Within SevenNet-0 (machine-learned potential), orthorhombic MgScTiCSn in Pmmm, orthorhombic is found to have an average volume per atom of 17.0 A^3/atom.
orthorhombic In3Pt3Zr2Hf in Amm2, orthorhombic was studied in DFT-HSE06, where its average volume per atom equals 19.4 A^3/atom.
Within DFT-r2SCAN, tetragonal PtRh2Ru in P4/mmm, tetragonal is found to have an average volume per atom of 14.0 A^3/atom.
Within WC, tetragonal CaGeN in P4/nmm, tetragonal (under uniaxial strain of +3% in the [001] direction) is found to have an average volume per atom of 16.1 A^3/atom.
trigonal Sn7Ge3PbSi in P3m1, trigonal (under 1.5 GPa pressure) was studied in PET-OMat-S (machine-learned potential), where its average volume per atom equals 31.4 A^3/atom.
Within DFT-PBEsol, rhombohedral HgK4Sb2 in R-3m, rhombohedral is found to have an average volume per atom of 43.4 A^3/atom.
Within PET-OMat-S (machine-learned potential), tetragonal Al3AgFeMn in I4/mmm, tetragonal is found to have an average volume per atom of 13.9 A^3/atom.
Within DFT-HSE06, B2 MnNi in Pm-3m, cubic is found to have an average volume per atom of 13.0 A^3/atom. As measured, it has a volume of 13.23 Å³/atom (diffraction).